Compound; Symmetry; Case; Theory; Remark; Result; experiment
ordered Ga₀.₅Al₀.₅; R3̄m, no. 166; under biaxial strain of -1% in the (0001) plane; PBEsol; doubtful: the k-mesh, or the interpolation on it, may be too coarse; "E(ε) − E(0) 1.286 meV per atom; mean in-plane stress σ_∥ (positive = tensile) -0.327 GPa"; -
O₄TaV; P2/m, no. 10; -; PBE; not the ground state; net magnetic moment μ 0.00 Bohr magnetons per atom; -
rock-salt yttrium monoarsenide; -; -; SevenNet-0 (machine-learned potential); -; atomic volume 25.0 Å³/atom; volume 24.21 Å³/atom (diffraction)
GeSi₅; P2/m, no. 10; external pressure of 3 GPa; SevenNet-0 (machine-learned potential); -; lowest zone-center optical phonon frequency (negative if imaginary) 91.22 cm^-1; -
Sr2TiSnO6; I4/m; -; r²SCAN; doubtful: it includes the strain energy of another functional's geometry; formation energy from the elements -2.95 eV atom⁻¹; -
AlIn₂N₄Y; Pmm2, no. 25; -; MACE-MPA-0 (machine-learned potential); -; lowest zone-center optical phonon frequency (negative if imaginary) -327.8 cm^-1; -
ScInN2; C2/c; -; PET-MAD-S 1.6 (machine-learned potential); -; formation energy from the elements -1.06 eV atom⁻¹; -
ordered Cd₀.₅Zn₀.₅Cl₂; -; ultrathin sheet, cell parameters taken from MgZnCl₄; PBEsol; -; CBM depth below vacuum 3.38 eV; -